crystal	symmetry	case	observed	method	remark	theoretical band gap [eV]
Mo4Se5S3	Cm	-	-	hybrid DFT (HSE06)	-	1.4
Fe1 Ni2 Pt1	Pmma, orthorhombic	+2.4% uniaxial strain along [100], other dimensions held	-	DFT (PBEsol)	-	0.0
ordered YIn<sub>0.5</sub>Ga<sub>0.5</sub>O<sub>3</sub>	P-6m2, hexagonal	at 3 GPa	-	GW (G₀W₀@PBEsol)	-	3.7
Al2PAs	P3m1	+1.5% uniaxial strain along [11-20], other dimensions held	-	HSEsol	-	1.9
ordered In<sub>0.25</sub>Ga<sub>0.25</sub>Al<sub>0.5</sub>Sb	Pmm2, orthorhombic	at 2 GPa	-	HSE06@PBE	-	1.2
Al2 O5 Zn2	P6<sub>3</sub>/mmc, hexagonal	-	-	HSE06@PBE	-	4.0
InAlAsSb	Pmm2	+3.6% uniaxial strain along [001]	-	PBE+D3(BJ)	doubtful: so small a gap may close between the k-points	0.1
ordered Ba<sub>0.5</sub>Sr<sub>0.5</sub>Hf<sub>0.5</sub>Ti<sub>0.5</sub>O<sub>3</sub>	P4/nmm, tetragonal	-	-	DFT (PBE)	-	1.8
ordered PbGe<sub>0.75</sub>Sn<sub>0.25</sub>	P3m1, trigonal	-	-	DFT (r2SCAN)	-	0.0
HfZr3Se8	P-4m2	at 0.5 GPa	-	PBE0@PBE	doubtful: the step to a band edge, which was taken from another method's bands, may not hold here	1.7
Co1 Fe14 Ni1	Cmmm, orthorhombic	+2% biaxial strain in the (001) plane, other dimensions held	-	DFT (PBE)	-	0.0
ordered TiSi<sub>0.5</sub>Ge<sub>0.5</sub>	Pmmm, orthorhombic	+0.5% biaxial strain in the (001) plane	-	PBE+SOC	-	0.0
C1 La5 Pb3	P6<sub>3</sub>/mcm, hexagonal	-	-	DFT (r2SCAN)	-	0.0
ordered Hf<sub>0.25</sub>Zr<sub>0.75</sub>O<sub>2</sub>	P-4m2, tetragonal	-1% uniaxial strain along [110]	-	DFT (PBEsol)	-	4.1
SnSi3O8	C2	on the lattice of GeSi3O8	-	HSE06@PBE	-	5.4
ordered Sn<sub>0.5</sub>Ge<sub>0.5</sub>Se	Pmn2<sub>1</sub>, orthorhombic	+3.6% biaxial strain in the (010) plane, other dimensions held	-	HSE06@PBE	-	1.3
Fe2 Hf1 Mg1 Pt2	Imm2, orthorhombic	-1% biaxial strain in the (001) plane	-	DFT (PBE)	-	0.0
ordered CuGa<sub>0.5</sub>Al<sub>0.5</sub>Te<sub>2</sub>	I-4, tetragonal	-	CuGa0.5Al0.5Te2 (alloy, I-42d): band gap 1.45 eV (nanostructure)	DFT (PBE)	-	0.5
ordered SnS<sub>1.4</sub>Se<sub>0.6</sub>	P3m1, trigonal	P3m1 order with 10% unlike pairs	SnS1.4Se0.6 (alloy, P-3m1): band gap 1.8 eV (indirect absorption edge at 5-300 K)	WC	-	0.5
O4 Sn3 Zn1	-	2D sheet, on the lattice of CdSn3O4	-	hybrid DFT (HSE06)	-	3.4
ordered W<sub>0.5</sub>Mo<sub>0.5</sub>O<sub>3</sub>	P4mm, tetragonal	-	-	DFT-LDA	doubtful: the gap is so narrow that the bands may be crossed or inverted	0.1
Ga1 N1 O4	P3<sub>1</sub>21, trigonal	-	-	DFT (PBEsol)	-	4.1
Mo1 Ru1 V2	Fm-3m, cubic	at 1.5 GPa	-	SCAN	-	0.0
C3 Si1	P-4m2, tetragonal	-2% biaxial strain in the (001) plane	-	hybrid DFT (HSE06)	-	1.9
cubic SrTiO<sub>3</sub>	-	-	band gap 3.2 eV (cubic perovskite)	PBE0	-	4.1
alpha-quartz SiO2	P3221	+1% biaxial strain in the (0001) plane	unstrained SiO2 (quartz, P3121): band gap 9.0 eV (approximate)	hybrid DFT (HSE06)	-	7.4
La1 Mn1 Zn2	P4/mmm, tetragonal	-	-	RPBE	-	0.0
cubic PbTiO<sub>3</sub>	-	-	-	GLLB-SC	-	3.1
cubic perovskite BaZrO<sub>3</sub>	-	+2% biaxial strain in the (110) plane, other dimensions held	unstrained BaZrO3 (cubic perovskite, Pm-3m): band gap 5.3 eV	GW (G₀W₀@LDA)	-	4.6
NbWAl10	R-3	-	-	WC	-	0.0
WZ AlAs	-	-	AlAs (zinc blende, F-43m): band gap 2.1 eV (photoresponse of surface barrier contact)	DFT (PBEsol)	-	1.6
Nb1 S4 Sn1	P3m1, trigonal	on the lattice of SnPtS4	-	DFT (r2SCAN)	-	0.0